Computed values

BaBe2(PO4)2 (P2_1/c) / r2SCAN meta-GGA / enthalpy of formation -2.93 eV/atom
tantalum niobium sulfide (TaNbS) (P4/nmm) / optB86b-vdW / enthalpy of formation -0.72 eV/atom
ZnMoO3(TeO3) (R3) / r2SCAN meta-GGA / enthalpy of formation -1.60 eV/atom
MgTiAl2 intermetallic (P4/mmm) / DFT (PBEsol) / enthalpy of formation -0.24 eV/atom
cesium mercury antimonide (CsHgSb) (P4/nmm) / optB86b-vdW / enthalpy of formation -0.35 eV/atom
monoclinic barium carbonate / r2SCAN meta-GGA / enthalpy of formation -2.44 eV/atom; vs experimental value: BaCO3 (witherite, Pnma): formation enthalpy = -1219 kJ/mol (298 K)
DyPd2Sn (Fm-3m) / r2SCAN meta-GGA / enthalpy of formation -0.91 eV/atom
NbSeS2 (P-1) / r²SCAN+rVV10 / enthalpy of formation -0.84 eV/atom
BaSiH2 (Pnma) / r2SCAN meta-GGA / enthalpy of formation -0.42 eV/atom
zinc thorium nitride (ZnThN2) (Cmcm) / r2SCAN meta-GGA / enthalpy of formation -1.10 eV/atom
PdH (P3m1) / r2SCAN meta-GGA / enthalpy of formation -0.08 eV/atom
LiSi2P3 (Cc) / r²SCAN+rVV10 / enthalpy of formation -0.36 eV/atom
rubidium copper silicide (Rb3CuSi4) (Pmmn) / r²SCAN+rVV10 / enthalpy of formation -0.12 eV/atom
KHBr2 (I4/mcm) / HSE06 hybrid DFT / enthalpy of formation -1.09 eV/atom
calcium copper hydride (CaCuH) (R-3m) / r2SCAN meta-GGA / enthalpy of formation -0.28 eV/atom
MoAlB MAB phase (Cmcm) / r²SCAN+rVV10 / enthalpy of formation -0.48 eV/atom; vs experimental value: formation enthalpy = -132 kJ/mol (layered orthorhombic MoAlB, ceramic, 298 K, thermal analysis and calorimetry with literature data for MoB and Al)
cadmium aluminum chloride (CdAlCl4) (P-3) / HSE06+D3 / enthalpy of formation -1.47 eV/atom
lead gallium tantalum oxide (Pb2GaTaO6) (R3) / r2SCAN meta-GGA / enthalpy of formation -2.12 eV/atom
NaSnAsTe (Pca21) / r2SCAN meta-GGA / enthalpy of formation -0.48 eV/atom
lithium hafnium molybdenum nitride (Li10Hf2MoN8) (P2_1) / r2SCAN meta-GGA / enthalpy of formation -1.05 eV/atom
Na2MgCl4 (Pc), no spin / r2SCAN meta-GGA / enthalpy of formation -2.04 eV/atom
2H-LiNbSe2 / r²SCAN+rVV10 / enthalpy of formation -1.25 eV/atom
LiW2N4H3 (P3m1) / vdW-DF3-opt2 / enthalpy of formation -0.63 eV/atom
tungsten(VI) oxide (P2_1/c) / r2SCAN meta-GGA / enthalpy of formation -2.31 eV/atom; vs experimental value: WO3 (monoclinic, P21/c): formation enthalpy = -842.7 kJ/mol (298 K)